compound	symmetry	case	theory	remark	result	observed
monoclinic GaIn3P4	Pm	Ru at the Ga position, 1-in-4 replacement	HSE	doubtful: the cell isn't fully relaxed	theoretical widest gap near the Fermi level 0.477 eV; theoretical gap between filled and empty levels 0.477 eV; net spin moment of the cell 1 μB; largest spin moment on one atom 0.483 μB	In0.75Ga0.25P (P63mc): band gap = 1.6 eV (nanostructure, 10 K, photoluminescence assigned to band-to-band emission)
monoclinic BeCuGaSe3	Cm	(010) surface, 5.7 Å slab	GGA-PBEsol	-	electron affinity 4.5 eV	-
tetragonal Rh5ScTi4	P4/mmm	-	optB88-vdW	-	density of states within about 0.4 eV of the Fermi level 1.112 states/eV per atom	-
tetragonal Sb3Ti2Zn	P-4m2	neutral vacancy on the Sb sublattice (5-fold site), relative to the pure elements, supercell of 24 atoms	HSE	doubtful: it includes the strain energy of another functional's geometry	defect formation energy 2.6 eV	-